{"formula": "TiNb₃Fe₄Al₁₆", "sg": "P4/mmm, no. 123", "xc": "r²SCAN", "atomic volume [Å³/atom]": 14.7}
{"formula": "NaSnN", "sg": "P6₃mc, no. 186", "xc": "r²SCAN", "atomic volume [Å³/atom]": 17.4, "measured": "volume = 17.44 Å³/atom (220 K, diffraction)"}
{"formula": "Pd3Te2", "sg": "Ia-3d", "xc": "r²SCAN", "atomic volume [Å³/atom]": 22.1}
{"formula": "MnInO(AsO₄)", "sg": "P1, no. 1", "xc": "r²SCAN+U+rVV10", "atomic volume [Å³/atom]": 12.6}
{"formula": "MoCuAsS", "sg": "R3m, no. 160", "xc": "r²SCAN+rVV10", "atomic volume [Å³/atom]": 16.3}
{"formula": "Ba4Mn2As2Te3", "sg": "I4/mmm", "xc": "r²SCAN+rVV10", "atomic volume [Å³/atom]": 30.7}
{"formula": "FeBi₃", "sg": "Pnma, no. 62", "xc": "r²SCAN+rVV10", "atomic volume [Å³/atom]": 27.2}
{"formula": "HoCCl₆", "sg": "P1̄, no. 2", "xc": "r²SCAN+rVV10", "atomic volume [Å³/atom]": 27.0}